DFT results

Within a Pourbaix diagram (r²SCAN, with tabulated energies of ions and oxides), double perovskite Ba₂CaIrO₆ (pH: 14) is found to have a Pourbaix decomposition energy at pH 14 and 1.5 V of 0.04 eV atom⁻¹, a fraction of non-O, non-H atoms dissolved or released as gas at pH 14 and 1.5 V of 100 % and a volume ratio of oxygen-containing solid products to the parent phase at pH 14 and 1.5 V of 0.0.